Simulation summary

At the HSE06 with spin-orbit coupling where it matters, at 300 K level, Ba₂Cu₂HfSe₅ (space group #12) shows a hole density-of-states effective mass (HSE06) of 0.55 m_0.
At the HSE level, Cs₂LiVO₄ (space group #36) shows a calculated direct gap Eg^dir of 5.70 eV and a calculated band gap including spin-orbit coupling of 5.63 eV. In experiments on it, the optical gap is 3.7 eV (at an unstated temperature, by diffuse reflectance, on a polycrystalline sample).
At the r²SCAN level, a (012) slab of Sr₅Rh₁₄B₁₀ (space group #69) shows a surface energy σ of 1.68 J m⁻².
According to r²SCAN, CaMn₄Al₈ (space group #139) has a volume of 16.0 A^3/atom.
At the r²SCAN level, a (10-1) slab of Zr₂AlGe (space group #11) shows a surface energy σ of 1.75 J m⁻².
At the r²SCAN level, a (0001) slab of Li₂Sm₂Zn₁₅ (space group #166) shows an E_ads(H) from r2SCAN of -0.37 eV.
According to r²SCANh, TlY₁₇Ir₆O₃₆ (space group #1) (ISPIN = 1) has a calculated band gap of 2.12 eV.
At the r²SCAN+rVV10 level, tetragonal CaTiO3 (space group I4/mcm) shows a volume of 11.1 A^3/atom. In the lab, CaTiO3 (I4/mcm) shows a volume of 11.76 Å³/atom (298 K, diffraction).
According to r²SCAN, Ti5Ge2Si2 (space group Pnma) (no spin) has a formation energy of -0.79 eV/atom.
At the r²SCAN level, 2H delafossite AgAlO₂ shows a volume of 11.0 A^3/atom. As measured, it has a volume of 11.09 Å³/atom (diffraction).
At the r²SCAN level, the (101) surface of Rh3Pd (space group P4/mmm) shows a surface energy σ of 2.31 J m⁻².
According to r²SCAN+rVV10, NbV₂P (space group #63) has a formation energy of -0.80 eV/atom.